Calculated properties

According to vdW-DF3-opt2, Au₄ZnGe₂ in #123 has a density of states within about 0.2 eV of the Fermi level of 0.216 states/eV per atom.
According to PBEsol, Rh3PtAl4 in Pmmm (at 1.5 GPa) has a volume of 13.3 Å³ per atom.
According to r2SCAN+D3(BJ), tellurantimony (Sb₂Te₃) (applied [11̄00]–[112̄0] shear of +2.4%) (remark: without LO-TO splitting) has a top optical phonon of 173 cm⁻¹. Experiment gives unstrained Sb2Te3 (R-3m) a highest zone-centre phonon of 166.4 cm⁻¹ (Raman).
At the OFR2 level, InAuNiSn in #156 (under biaxial strain of +1.5% in the (112̄0) plane) (remark: doubtful) shows an energy relative to the unstrained cell of 3.345 meV/atom.
At the PBEsol level, KBa₂O₆At in #148 shows a hole mass (harmonic mean over directions) of 2.067 m_e, an elastic constant C11 of 96.88 GPa, an elastic constant C12 of 45.58 GPa, an elastic constant C13 of 34.16 GPa and an elastic constant C33 of 96.63 GPa.
At the r2SCAN level, GaAl3PAs3 in Amm2 (remark: without LO-TO splitting) shows a top optical phonon of 410 cm⁻¹.
According to MACE-MPA-0 (machine-learned potential), In4PAs2Sb in R3m has a shear modulus (Hill average) of 19.28 GPa, a Young's modulus (Hill average) of 51.26 GPa, an elastic constant C11 of 82.08 GPa, an elastic constant C12 of 36.60 GPa, an elastic constant C13 of 31.55 GPa and an elastic constant C33 of 87.26 GPa.
According to r2SCAN, NbV₃Au₄Al₄ in #12 (remark: not the ground state) has a density of states within about 0.4 eV of the Fermi level of 0.535 states/eV per atom, a spin polarisation near the Fermi level of 26.07 %, a highest zone-centre vibration of the computed cell of 336.5 cm⁻¹, a largest spin moment on one atom of 2.534 μB and an energy of mixing from NbAuAl and VAuAl in the P63/mmc structure of -6.073 meV/atom.
At the PBEsol level, ZrVInC in #164 (remark: without LO-TO splitting) shows a top optical phonon of 650 cm⁻¹.
At the PBEsol+SOC level, ZrTi₅O₃ in #157 shows a density of states within about 0.2 eV of the Fermi level of 0.364 states/eV per atom.
According to r2SCAN, TiTaW4 in Cmmm has a resistivity at 300 K of 9.7 μΩ cm.
At the PBEsol+D3(BJ) level, Ba₂AgAu₄Bi₃ in #115 shows an energy of formation of -0.48 eV per atom.
At the HSE06 level, Ta3NbHf2C6 in P3m1 shows an energy of formation of -0.87 eV per atom.
According to r2SCAN, ordered Rb₀.₂₅K₀.₇₅NaS in #107 has an energy of formation of -1.30 eV per atom.
According to LDA+SOC, Ta2W in I4/mmm has a computed band gap of 0.00 eV.
At the LDA level, HfPd₂Te₆ in #148 shows a density of states within about 0.4 eV of the Fermi level of 0.544 states/eV per atom.
According to HSE06, CdRh₂In in #225 has an energy of formation of -0.51 eV per atom.
At the r2SCAN level, ordered Ba₀.₅Sr₀.₅O₂ in #65 (under biaxial strain of -0.5% in the (100) plane) (remark: doubtful: two programs disagree under PBEsol) shows a static permittivity of 18.4.
According to EV93, ordered Sr₀.₂₅Ca₀.₇₅O in #221 (under biaxial strain of +3% in the (001) plane) has a mean electronic relative permittivity of 3.647, a long-wavelength refractive index (mean over directions) of 1.910 and a birefringence (extraordinary less ordinary index) of 0.014.
At the r2SCAN level, Ba₂IrCu in #160 (under an applied pressure of 0.5 GPa) shows a volume of 34.5 Å³ per atom.
According to LDA, ordered InTe₀.₅S₀.₅ in #31 has a bulk modulus of 32 GPa.
According to r2SCAN, K₂MgI₄ in #139 (remark: doubtful: two programs disagree under PBEsol) has a hole mass (harmonic mean over directions) of 1.266 m_e.
According to mBEEF, La₄S₂TeSeH₄ in #12 (under biaxial strain of +2.4% in the (001) plane, other dimensions fixed) has an energy relative to the unstrained cell of 10.72 meV/atom and a mean in-plane stress, positive in tension of 3.581 GPa.
At the r2SCAN+SOC level, β-WP₂ shows a density of states within about 0.2 eV of the Fermi level of 0.170 states/eV per atom.